According to DFT (r2SCAN), W3Mo2Ru3 [Pm] (at 20 GPa) has a volume of 14.3 A^3/atom.
At the DFT (r2SCAN) level, orthorhombic WPd₂Cu [Fmmm] shows a ρ of 13.53 g/cm³, a mean NN distance of 2.687 Å, a lattice parameter a of 5.373 Å, a b lattice parameter of 5.375 Å, a c-axis length of 7.823 Å and an average distance from the W site to its 12 nearest neighbors of 2.714 Å.
At the SevenNet-l3i5 (machine-learned potential) level, cubic MnCo₇ [Fm3̄m] (-1% (001) biaxial strain) shows a total energy per atom referenced to zero strain of 1.163 meV per atom and a mean in-plane stress σ∥ (positive = tensile) of -1.878 GPa.
At the DFT (r2SCAN) level, trigonal Hf₂Ni₄ZnGa [P3̄m1] (+1.6% uniaxial deformation along [11̄00]) shows a spectral reflectance at 589 nm of 47.02 %, an optical constant n at 589 nm of 2.621, an Im(ñ) at 589 nm of 2.584, an optical constant n at 193 nm of 1.390 and an Im(ñ) at 193 nm of 2.210.
At the DSH level, SrB2S4 [R-3] shows a calculated smallest valence-to-conduction band gap at the same k-point of 4.845 eV.
At the r²SCAN-L level, Cu7Si2 [P-3m1] (at 12 GPa) shows an electronic density of states near the Fermi level (within about 0.2 eV) of 0.231 states/eV per atom.
Experimentally, HfO2 (P21/c) has a volume of 11.53 Å³/atom (diffraction). At the PET-OMat-S (machine-learned potential) level, ferroelectric orthorhombic hafnium oxide shows a volume of 11.2 A^3/atom.
When KNiF3 (Pm-3m) is measured, the band gap is 6.2 eV (cubic perovskite, approximate value). According to hybrid DFT (HSE06), perovskite potassium nickel trifluoride has a calculated electronic band gap of 6.25 eV.
At the DFT (PBEsol) level, rhombohedral CeNF [R3̄m] shows a volume of 14.1 A^3/atom.
When HgTe (zinc blende, F-43m) is measured, the highest zone-centre phonon is 116 cm⁻¹ (film, 1.5 K, resonant Raman scattering). At the DFT (r2SCAN) level, wurtzite mercury telluride [P6₃mc] (same cell size and shape as CdTe) (remark: without LO-TO splitting) shows a maximum zone-center phonon frequency (no LO-TO splitting) of 136 cm⁻¹.
At the vdW-DF3-opt2 level, V9Nb2 [C2/m] (at 12 GPa) shows an electronic density of states near the Fermi level (within about 0.4 eV) of 1.511 states/eV per atom.
When RbI (NaCl structure, Fm-3m) is measured, the band gap is 6.3 eV. According to hybrid DFT (HSE06), rhombohedral rubidium iodide (RbI) [R3m] has a calculated smallest valence-to-conduction band gap at the same k-point of 4.659 eV and a hole conductivity effective mass (directional harmonic mean) of 1.351 m₀.